First-principles data

- ZrHf3C2 (R-3m, No. 166): r2SCAN+rVV10 bulk elastic modulus 142 GPa
- FeGaAl (P4/nmm): DFT-r2SCAN bulk elastic modulus 122 GPa
- CoGa7Al24N32 (Cm): DFT-r2SCAN bulk elastic modulus 207 GPa
- Ru3Ge7 (Im-3m, No. 229): DFT-r2SCAN bulk elastic modulus 147 GPa
- Sn2Ta (Fddd, No. 70): DFT (LDA) bulk elastic modulus 121 GPa
- NiPt3Ga (Cmcm): DFT-r2SCAN bulk elastic modulus 228 GPa
- SrZrSiO5 (C2/c): r2SCAN+rVV10 bulk elastic modulus 121 GPa
- Bi2MgSnO6 (R3): DFT-r2SCAN bulk elastic modulus 93 GPa
- Cu2ZnSiTe2S2 (Fmm2): DFT-r2SCAN bulk elastic modulus 67 GPa
- Pt4Y3Ge6 (P2_1/m, No. 11): DFT-r2SCAN bulk elastic modulus 130 GPa
- GaPrBa2S5 (Ima2, No. 46): DFT-r2SCAN bulk elastic modulus 52 GPa
- InZnBa (Pnma, No. 62): r2SCAN+rVV10 bulk elastic modulus 32 GPa
- LuFe4Ge2 (Pnnm): DFT-r2SCAN bulk elastic modulus 126 GPa; vs experimental value: LuFe4Ge2 (ZrFe4Si2-type, P42/mnm): bulk modulus = 160 GPa (high-pressure powder x-ray diffraction)
- Ruddlesden-Popper HfSr2O4 (I4/mmm, No. 139): r2SCAN+rVV10 bulk elastic modulus 137 GPa
- NiLaSi3 (I4mm, No. 107): DFT-r2SCAN bulk elastic modulus 115 GPa
- Pt8Ac3Na (R3m, No. 160): DFT-r2SCAN bulk elastic modulus 137 GPa